Simulation summary

* Li4NH in I41/a: GGA-PBE volume per atom 9.7 A^3/atom [observed: volume 9.79 Å³/atom (293 K, diffraction)]
* tetragonal GeSi₃ in P4̄m2: GFN1-xTB (tight binding) volume per atom 22.6 A^3/atom
* monoclinic Sn₄S₅Se₃ in Cm, under biaxial strain of -1.6% in the (001) plane: SevenNet-0 (machine-learned potential) volume per atom 25.3 A^3/atom
* monoclinic Sn₃GeO₈ in P2: rigid-ion Morse (force field) volume per atom 11.2 A^3/atom
* GaAlN2 in P3m1: r²SCAN volume per atom 10.9 A^3/atom
* orthorhombic Ge₃SiO₈ in Cmmm: SevenNet-0 (machine-learned potential) volume per atom 9.3 A^3/atom
* tetragonal SnGe₃ in P4̄m2: LDA volume per atom 25.4 A^3/atom
* monoclinic Sc₂In₃GaN₆ in Cm, under biaxial strain of +2.4% in the (001) plane: PET-MAD-S 1.6 (machine-learned potential) volume per atom 12.0 A^3/atom